Pt₅VP (No. 123) was studied in r²SCAN, where its plasma frequency equals 3.36 eV, its Fermi-surface rms average of vF equals 4.00 ×10⁵ m/s, its product of electrical resistivity ρ and carrier mean free path λ equals 21.1 ×10⁻¹⁶ Ω m², its ωp,min equals 3.08 eV, its maximum plasma energy ħω_p equals 3.50 eV and its ρλ product along the best axis equals 18.7 ×10⁻¹⁶ Ω m². Within r²SCAN, Sn₈GaAu₂ (No. 12) is found to have a plasma frequency of 5.43 eV, a Fermi-surface rms average of vF of 8.44 ×10⁵ m/s, a product of electrical resistivity ρ and carrier mean free path λ of 15.1 ×10⁻¹⁶ Ω m², an ωp,min of 4.75 eV, a maximum plasma energy ħω_p of 5.85 eV and a ρλ product along the best axis of 13.8 ×10⁻¹⁶ Ω m². Y8GeSe3S3 (R-3m) was studied in r²SCAN, where its plasma frequency equals 2.47 eV, its Fermi-surface rms average of vF equals 3.96 ×10⁵ m/s, its product of electrical resistivity ρ and carrier mean free path λ equals 34.9 ×10⁻¹⁶ Ω m², its ωp,min equals 2.02 eV, its maximum plasma energy ħω_p equals 2.66 eV and its ρλ product along the best axis equals 30.5 ×10⁻¹⁶ Ω m². In₄Ag₈Ba (No. 139) was studied in r²SCAN, where its plasma frequency equals 5.38 eV, its Fermi-surface rms average of vF equals 8.23 ×10⁵ m/s, its product of electrical resistivity ρ and carrier mean free path λ equals 15.2 ×10⁻¹⁶ Ω m², its ωp,min equals 4.60 eV, its maximum plasma energy ħω_p equals 6.66 eV and its ρλ product along the best axis equals 10.5 ×10⁻¹⁶ Ω m². Within r2SCAN+rVV10, Bi₃RhSr (No. 31) is found to have a plasma frequency of 3.06 eV, a Fermi-surface rms average of vF of 4.24 ×10⁵ m/s, a product of electrical resistivity ρ and carrier mean free path λ of 25.4 ×10⁻¹⁶ Ω m², an ωp,min of 2.91 eV, a maximum plasma energy ħω_p of 3.17 eV and a ρλ product along the best axis of 23.8 ×10⁻¹⁶ Ω m². Within r²SCAN, Sc2HfPt9 (P4/mmm) is found to have a plasma frequency of 4.09 eV, a Fermi-surface rms average of vF of 4.35 ×10⁵ m/s, a product of electrical resistivity ρ and carrier mean free path λ of 15.0 ×10⁻¹⁶ Ω m², an ωp,min of 4.06 eV, a maximum plasma energy ħω_p of 4.11 eV and a ρλ product along the best axis of 14.6 ×10⁻¹⁶ Ω m². Within r²SCAN, Ba2PdAu3Sn4 (P-4m2) is found to have a plasma frequency of 4.55 eV, a Fermi-surface rms average of vF of 6.62 ×10⁵ m/s, a product of electrical resistivity ρ and carrier mean free path λ of 16.6 ×10⁻¹⁶ Ω m², an ωp,min of 3.26 eV, a maximum plasma energy ħω_p of 5.08 eV and a ρλ product along the best axis of 13.1 ×10⁻¹⁶ Ω m². Within r²SCAN, ScPd6Zn3 (P21/m) is found to have a plasma frequency of 3.64 eV, a Fermi-surface rms average of vF of 5.42 ×10⁵ m/s, a product of electrical resistivity ρ and carrier mean free path λ of 21.3 ×10⁻¹⁶ Ω m², an ωp,min of 2.83 eV, a maximum plasma energy ħω_p of 4.05 eV and a ρλ product along the best axis of 18.1 ×10⁻¹⁶ Ω m². In₅Pt (No. 140) was studied in r²SCAN, where its plasma frequency equals 4.32 eV, its Fermi-surface rms average of vF equals 9.64 ×10⁵ m/s, its product of electrical resistivity ρ and carrier mean free path λ equals 26.8 ×10⁻¹⁶ Ω m², its ωp,min equals 3.27 eV, its maximum plasma energy ħω_p equals 5.89 eV and its ρλ product along the best axis equals 15.9 ×10⁻¹⁶ Ω m². Within r²SCAN, Ir4Zn2SnGe (P4/mmm) is found to have a plasma frequency of 6.30 eV, a Fermi-surface rms average of vF of 8.74 ×10⁵ m/s, a product of electrical resistivity ρ and carrier mean free path λ of 11.3 ×10⁻¹⁶ Ω m², an ωp,min of 5.72 eV, a maximum plasma energy ħω_p of 7.31 eV and a ρλ product along the best axis of 7.86 ×10⁻¹⁶ Ω m². Within r²SCAN, Au₃Pt (No. 139) is found to have a plasma frequency of 6.90 eV, a Fermi-surface rms average of vF of 10.6 ×10⁵ m/s, a product of electrical resistivity ρ and carrier mean free path λ of 11.2 ×10⁻¹⁶ Ω m², an ωp,min of 6.66 eV, a maximum plasma energy ħω_p of 7.34 eV and a ρλ product along the best axis of 9.64 ×10⁻¹⁶ Ω m². LaMgCu (C2/m) was studied in r²SCAN, where its plasma frequency equals 3.23 eV, its Fermi-surface rms average of vF equals 3.68 ×10⁵ m/s, its product of electrical resistivity ρ and carrier mean free path λ equals 18.4 ×10⁻¹⁶ Ω m², its ωp,min equals 2.35 eV, its maximum plasma energy ħω_p equals 4.00 eV and its ρλ product along the best axis equals 13.0 ×10⁻¹⁶ Ω m². Within r²SCAN, ZnCoLa (No. 189) is found to have a plasma frequency of 2.09 eV, a Fermi-surface rms average of vF of 2.28 ×10⁵ m/s, a product of electrical resistivity ρ and carrier mean free path λ of 29.7 ×10⁻¹⁶ Ω m², an ωp,min of 1.95 eV, a maximum plasma energy ħω_p of 2.35 eV and a ρλ product along the best axis of 25.3 ×10⁻¹⁶ Ω m². Within r²SCAN, Ru₅FeTa₂B₂ (No. 127) is found to have a plasma frequency of 2.96 eV, a Fermi-surface rms average of vF of 3.62 ×10⁵ m/s, a product of electrical resistivity ρ and carrier mean free path λ of 21.6 ×10⁻¹⁶ Ω m², an ωp,min of 1.82 eV, a maximum plasma energy ħω_p of 4.43 eV and a ρλ product along the best axis of 10.6 ×10⁻¹⁶ Ω m². Within r²SCAN, Zn₃PtIrRhY₃ (No. 174) is found to have a plasma frequency of 3.71 eV, a Fermi-surface rms average of vF of 4.17 ×10⁵ m/s, a product of electrical resistivity ρ and carrier mean free path λ of 16.2 ×10⁻¹⁶ Ω m², an ωp,min of 3.54 eV, a maximum plasma energy ħω_p of 4.03 eV and a ρλ product along the best axis of 12.7 ×10⁻¹⁶ Ω m². Within r2SCAN+rVV10, GaTh4Se3 (Pm-3m) is found to have a plasma frequency of 3.98 eV, a Fermi-surface rms average of vF of 4.60 ×10⁵ m/s and a product of electrical resistivity ρ and carrier mean free path λ of 15.8 ×10⁻¹⁶ Ω m². MnPdTiSe4 (Cm) was studied in r²SCAN, where its plasma frequency equals 2.44 eV, its Fermi-surface rms average of vF equals 3.08 ×10⁵ m/s, its product of electrical resistivity ρ and carrier mean free path λ equals 27.2 ×10⁻¹⁶ Ω m², its ωp,min equals 2.01 eV, its maximum plasma energy ħω_p equals 2.78 eV and its ρλ product along the best axis equals 22.3 ×10⁻¹⁶ Ω m². AlCuCaGe₂ (No. 119) was studied in r²SCAN, where its plasma frequency equals 3.91 eV, its Fermi-surface rms average of vF equals 5.44 ×10⁵ m/s, its product of electrical resistivity ρ and carrier mean free path λ equals 19.8 ×10⁻¹⁶ Ω m², its ωp,min equals 3.74 eV, its maximum plasma energy ħω_p equals 4.00 eV and its ρλ product along the best axis equals 18.9 ×10⁻¹⁶ Ω m². Within r²SCAN, ZrFeSi (P4/nmm) is found to have a plasma frequency of 3.55 eV, a Fermi-surface rms average of vF of 4.09 ×10⁵ m/s, a product of electrical resistivity ρ and carrier mean free path λ of 16.9 ×10⁻¹⁶ Ω m², an ωp,min of 3.37 eV, a maximum plasma energy ħω_p of 3.63 eV and a ρλ product along the best axis of 16.1 ×10⁻¹⁶ Ω m². SnPd₈Sb₂ (No. 12) was studied in r²SCAN, where its plasma frequency equals 4.70 eV, its Fermi-surface rms average of vF equals 6.22 ×10⁵ m/s, its product of electrical resistivity ρ and carrier mean free path λ equals 14.6 ×10⁻¹⁶ Ω m², its ωp,min equals 4.05 eV, its maximum plasma energy ħω_p equals 5.08 eV and its ρλ product along the best axis equals 12.9 ×10⁻¹⁶ Ω m². Within r²SCAN, AlZn₂Ir₂NiHf₃ (No. 38) is found to have a plasma frequency of 3.10 eV, a Fermi-surface rms average of vF of 3.48 ×10⁵ m/s, a product of electrical resistivity ρ and carrier mean free path λ of 19.9 ×10⁻¹⁶ Ω m², an ωp,min of 2.44 eV, a maximum plasma energy ħω_p of 4.04 eV and a ρλ product along the best axis of 13.0 ×10⁻¹⁶ Ω m². GaCu₄Ca (No. 187) was studied in r²SCAN, where its plasma frequency equals 6.35 eV, its Fermi-surface rms average of vF equals 8.32 ×10⁵ m/s, its product of electrical resistivity ρ and carrier mean free path λ equals 10.8 ×10⁻¹⁶ Ω m², its ωp,min equals 5.55 eV, its maximum plasma energy ħω_p equals 7.71 eV and its ρλ product along the best axis equals 7.75 ×10⁻¹⁶ Ω m². Within r²SCAN, Ir₃Ni₃Ti₂ (No. 47) is found to have a plasma frequency of 3.81 eV, a Fermi-surface rms average of vF of 3.73 ×10⁵ m/s, a product of electrical resistivity ρ and carrier mean free path λ of 14.0 ×10⁻¹⁶ Ω m², an ωp,min of 3.63 eV, a maximum plasma energy ħω_p of 4.10 eV and a ρλ product along the best axis of 12.3 ×10⁻¹⁶ Ω m². Within r²SCAN, BaAu6Ga2Ge2 (P-1) is found to have a plasma frequency of 3.94 eV, a Fermi-surface rms average of vF of 6.66 ×10⁵ m/s, a product of electrical resistivity ρ and carrier mean free path λ of 22.8 ×10⁻¹⁶ Ω m², an ωp,min of 3.24 eV, a maximum plasma energy ħω_p of 4.93 eV and a ρλ product along the best axis of 16.7 ×10⁻¹⁶ Ω m². Within r²SCAN, Ga₄Cu₂YCa (No. 38) is found to have a plasma frequency of 3.73 eV, a Fermi-surface rms average of vF of 6.20 ×10⁵ m/s, a product of electrical resistivity ρ and carrier mean free path λ of 23.4 ×10⁻¹⁶ Ω m², an ωp,min of 3.58 eV, a maximum plasma energy ħω_p of 3.89 eV and a ρλ product along the best axis of 20.5 ×10⁻¹⁶ Ω m². Within r²SCAN, Zn₂AgPd₈ (No. 12) is found to have a plasma frequency of 4.04 eV, a Fermi-surface rms average of vF of 4.04 ×10⁵ m/s, a product of electrical resistivity ρ and carrier mean free path λ of 14.7 ×10⁻¹⁶ Ω m², an ωp,min of 3.63 eV, a maximum plasma energy ħω_p of 4.51 eV and a ρλ product along the best axis of 13.5 ×10⁻¹⁶ Ω m². AlY₃ (No. 221) was studied in r²SCAN, where its plasma frequency equals 3.00 eV, its Fermi-surface rms average of vF equals 3.45 ×10⁵ m/s, its product of electrical resistivity ρ and carrier mean free path λ equals 20.8 ×10⁻¹⁶ Ω m² and its spin polarization of the current equals 6 %. Within r²SCAN, Heusler MnRh₂Ge is found to have a plasma frequency of 4.68 eV, a Fermi-surface rms average of vF of 6.51 ×10⁵ m/s, a product of electrical resistivity ρ and carrier mean free path λ of 15.5 ×10⁻¹⁶ Ω m² and a spin polarization of the current of 91 %. Mo₂ScB₂ (No. 127) was studied in r²SCAN, where its plasma frequency equals 4.09 eV, its Fermi-surface rms average of vF equals 4.74 ×10⁵ m/s, its product of electrical resistivity ρ and carrier mean free path λ equals 14.8 ×10⁻¹⁶ Ω m², its ωp,min equals 3.55 eV, its maximum plasma energy ħω_p equals 5.01 eV and its ρλ product along the best axis equals 10.7 ×10⁻¹⁶ Ω m². In (R-3m) was studied in r²SCAN, where its plasma frequency equals 9.78 eV, its Fermi-surface rms average of vF equals 15.9 ×10⁵ m/s, its product of electrical resistivity ρ and carrier mean free path λ equals 8.37 ×10⁻¹⁶ Ω m², its ωp,min equals 9.08 eV, its maximum plasma energy ħω_p equals 10.12 eV and its ρλ product along the best axis equals 7.89 ×10⁻¹⁶ Ω m². In the lab, In (I4/mmm) shows a plasma energy of 10.9 eV (unrestricted Drude plus two-Lorentz fit). GaPt₃La₄ (No. 25) was studied in r²SCAN, where its plasma frequency equals 3.27 eV, its Fermi-surface rms average of vF equals 3.68 ×10⁵ m/s, its product of electrical resistivity ρ and carrier mean free path λ equals 19.0 ×10⁻¹⁶ Ω m², its ωp,min equals 2.27 eV, its maximum plasma energy ħω_p equals 3.82 eV and its ρλ product along the best axis equals 14.5 ×10⁻¹⁶ Ω m². Within r²SCAN, Y2MgZn2 (P4/mbm) is found to have a plasma frequency of 3.34 eV, a Fermi-surface rms average of vF of 3.95 ×10⁵ m/s, a product of electrical resistivity ρ and carrier mean free path λ of 18.3 ×10⁻¹⁶ Ω m², an ωp,min of 2.52 eV, a maximum plasma energy ħω_p of 4.57 eV and a ρλ product along the best axis of 9.68 ×10⁻¹⁶ Ω m².